First-principles data

compound	space group	case	theory	remark	result	experimental value
Pb₂CaNAs	P4/mmm, #123	-	LDA	-	D(E) averaged from about 0.2 eV below to about 0.2 eV above EF 0.391 states/eV per atom	-
Zr2V2C3N	R-3m	-	optB88-vdW	doubtful: it includes the strain energy of another functional's geometry	ΔEf -0.96 eV atom⁻¹	-
AuAg₂Te₂	C2/m, #12	biaxial ε∥ = -1.2%, (010) plane	r²SCAN	-	D(E) averaged from about 0.2 eV below to about 0.2 eV above EF 0.236 states/eV per atom	-
InGa₆As₆Sb	R3m, #160	at a pressure of 4 GPa	r²SCAN	-	relative volume variation -5.263 %	-
Rh₂NiCuAl₄	Amm2, #38	-	SevenNet-l3i5 (machine-learned potential)	-	average volume per atom 13.2 A^3/atom	-
elpasolite Cs₂NaSmCl₆	-	at a pressure of 2 GPa	GGA-PBEsol	-	total magnetic moment per atom 0.50 Bohr magnetons per atom	-
Mg₂Al	C2/c, #15	-	GGA-PBEsol	-	bulk modulus B 49 GPa	-
CuAl2-type Cr₂B	-	biaxial ε∥ = +1%, (001) plane	MACE-MPA-0 (machine-learned potential)	-	average volume per atom 9.5 A^3/atom	unstrained Cr2B (I4/mcm): volume 9.67 Å³/atom (diffraction)